{"formula": "monoclinic Co3 Cs1 O6 (010)", "sg": "C2/m", "case": "8.4-Å-thick slab", "xc": "HISS", "magnetization M [μ_B/atom]": 0.4}
{"formula": "rock-salt TmS (001)", "case": "5.5-Å-thick slab", "xc": "DFT-r2SCAN", "spin polarisation near the Fermi level [%]": -88.34, "maximum atom-resolved spin moment [μB]": 1.345}
{"formula": "tetragonal Ba1 O5 Pb1 Sr2", "sg": "P-42m", "xc": "MACE-MPA-0 (machine-learned potential)", "Voigt–Reuss–Hill shear modulus [GPa]": 14.67, "VRH-averaged elastic modulus E [GPa]": 41.18, "highest Gamma-point phonon wavenumber of the calculated cell [cm^-1]": 558.3, "ν_VRH": 0.403, "isotropic aggregate V_P [km s⁻¹]": 4.049, "transverse sound velocity v_t of the polycrystalline aggregate [km s⁻¹]": 1.630}
{"formula": "trigonal Al1 Co2 Si2", "sg": "P-3m1", "case": "Ge(Al) center, site fraction 1/9", "xc": "r2SCAN+SOC", "substitution energy [eV]": 1.0}
{"formula": "triclinic Pd3 Se4", "sg": "P-1", "case": "I(Se) center (5-fold site), site fraction 1/20", "xc": "DFT-r2SCAN", "remark": "doubtful: it includes the strain energy of another functional's geometry", "substitution energy [eV]": 0.6}
{"formula": "tetragonal Al1 O6 Ta2 (100)", "sg": "P42/mnm", "case": "7.0-Å-thick slab", "xc": "MACE-MPA-0 (machine-learned potential)", "γ_surf [J m-2]": 1.0}
{"formula": "trirutile ZnTa2O6", "case": "Hf(Ta) center, site fraction 1/8", "measured": "undoped ZnTa2O6 (Pbcn): band gap = 4.36 eV", "xc": "DFT-PBEsol", "calculated largest spacing between adjacent energy levels near the Fermi level [eV]": 2.985, "calculated electronic gap between occupied and empty levels [eV]": 0.000}
{"formula": "rhombohedral Ba2 La1 O6 Ta1", "sg": "R-3", "case": "Cs(Ba) center, dopant: Cs, 25%", "xc": "N12", "calculated largest spacing between adjacent energy levels near the Fermi level [eV]": 3.779, "calculated electronic gap between occupied and empty levels [eV]": 0.000}
{"formula": "monoclinic Al1 Pt5", "sg": "C2/m", "xc": "HISS", "calculated band gap [eV]": 0.0}
{"formula": "Mo2GaC MAX phase", "case": "Pt(Mo) center, site fraction 1/16", "xc": "PET-OMat-S (machine-learned potential)", "substitution energy [eV]": 1.0}
{"formula": "chalcopyrite CuAlS2", "sg": "I-42d", "case": "Sn(Cu) center, site fraction 1/10", "xc": "optPBE-vdW", "remark": "doubtful: it includes the strain energy of another functional's geometry", "substitution energy [eV]": 3.0}
{"formula": "hexagonal Fe6 Si6 Y1", "sg": "P6/mmm", "case": "Sn(Si) center (site 2 of 3), site fraction 1/18", "xc": "PET-OMat-S (machine-learned potential)", "substitution energy [eV]": 1.5}
{"formula": "Mn3 Mo1 Ti2", "case": "(110) slab, ca. 8 Å thick, outermost manganese exchanged for cobalt", "xc": "DFT-PBEsol", "mean nearest-neighbour (NN) spacing [angstrom]": 2.445, "thickness between the outermost atoms [angstrom]": 6.341, "distance from a substituted site to the nearest host atom in the film [angstrom]": 2.399}
{"formula": "tetragonal Ce1 O4 Si1", "sg": "I41/amd", "measured": "volume = 12.49 Å³/atom (diffraction)", "xc": "DFT-HSE06", "average volume per atom [Å3/atom]": 13}
{"formula": "trigonal Hf1 N1 Ti1", "sg": "P3m1", "case": "O(N) center, site fraction 1/9", "xc": "DFT-PBEsol", "substitution energy [eV]": -1.5}
{"formula": "monoclinic ordered Cd0.25Zn0.75Te", "sg": "Cm", "xc": "CHGNet 0.3.0+D3(BJ) (machine-learned potential)", "average volume per atom [Å3/atom]": 30}
{"formula": "tetragonal Al1 La2 Pd3 Zn4", "sg": "P-4m2", "case": "neutral La(Pd) center (8-fold site), 30-atom supercell", "xc": "HSEsol", "density of states N(E) averaged over approximately E_F ± 0.4 eV [states/eV per atom]": 0.475}
{"formula": "MgCdS2", "sg": "Cm", "xc": "MACE-MPA-0+D3(BJ) (machine-learned potential)", "bulk modulus [GPa]": 59}
{"formula": "orthorhombic Ba1 Cl1 O3 V1", "sg": "Pnma", "case": "I(Cl) center, site fraction 1/8", "xc": "DFT-HSE06", "cell length a [angstrom]": 10.64, "b [angstrom]": 5.277, "lattice constant c [angstrom]": 7.505, "mean dopant–neighbour distance over the 6 closest atoms [angstrom]": 3.291, "ΔV/V (per-atom volumes) [%]": 2.134}
{"formula": "monoclinic C2 Ce1 Co1 (010)", "sg": "Cc", "case": "5.2-Å-thick slab", "xc": "DFT-HSE06", "ionization potential [eV]": 3.4}
{"formula": "orthorhombic ordered Cd0.2Zn0.8S0.4Se0.6 (100)", "sg": "Imm2", "case": "7.9-Å-thick slab", "xc": "DFT-PBEsol", "γ_surf [J m-2]": 0.4}
{"formula": "monoclinic Br1 H1 Na2 O1 (010)", "sg": "P21/m", "case": "5.6-Å-thick slab", "xc": "DFT-HSE06", "calculated band gap [eV]": 4.4}
{"formula": "Ag1 F5 K1", "case": "(100) slab, slab thickness of about 13 Å, indexed in the ordered cell, F atoms nearest the surface replaced with Br", "xc": "DFT-PBEsol", "density of states N(E) averaged over approximately E_F ± 0.2 eV [states/eV per atom]": 0.373}
{"formula": "hexagonal Co3 Fe2", "sg": "P-6m2", "case": "Ru(Fe) center (site 1 of 2), dopant: Ru, 25%", "xc": "DFT-r2SCAN", "density of states N(E) averaged over approximately E_F ± 0.4 eV [states/eV per atom]": 0.937, "spin polarisation near the Fermi level [%]": -55.95, "net spin magnetization integrated over the cell [μB]": 17.54, "maximum atom-resolved spin moment [μB]": 2.666}
{"formula": "orthorhombic O4 Sc1 Ta1", "sg": "Cmmm", "xc": "DFT-HSE06", "calculated band gap [eV]": 4.1}
{"formula": "RbLaSe2", "sg": "R-3m", "case": "(11-20) surface, 4.4 Å film", "xc": "DFT-HSE06", "electron affinity [eV]": 1.9}
{"formula": "Ca2NbN3", "sg": "C2/c", "xc": "optB88-vdW", "average volume per atom [Å3/atom]": 16}
{"formula": "La1 O3 V1", "case": "(100) slab, ca. 8 Å thick, outermost oxygen exchanged for selenium", "xc": "DFT-PBEsol", "work function φ [eV]": 5.1}
{"formula": "cubic Fe11 Si5", "sg": "Pm-3m", "case": "vanadium-on-Si substitution (site 1 of 3), dopant: V, 10%", "xc": "DFT-PBEsol", "density of states N(E) averaged over approximately E_F ± 0.4 eV [states/eV per atom]": 0.782, "spin polarisation near the Fermi level [%]": 36.95, "net spin magnetization integrated over the cell [μB]": 25.26, "maximum atom-resolved spin moment [μB]": 2.559}
{"formula": "tetragonal Hf2 Si1 (100)", "sg": "I4/mcm", "case": "9.8-Å-thick slab", "xc": "DFT-r2SCAN", "γ_surf [J m-2]": 2.8}
{"formula": "cubic Co3 Ni1 (111)", "sg": "Pm-3m", "case": "10.0-Å-thick slab", "xc": "DFT-PBEsol", "remark": "doubtful", "spin polarisation near the Fermi level [%]": -67.53}
{"formula": "Mn1 O2", "case": "(001) slab, ca. 10 Å thick, outermost oxygen exchanged for sulfur", "xc": "DFT-HSE06", "ionization potential [eV]": 6.4}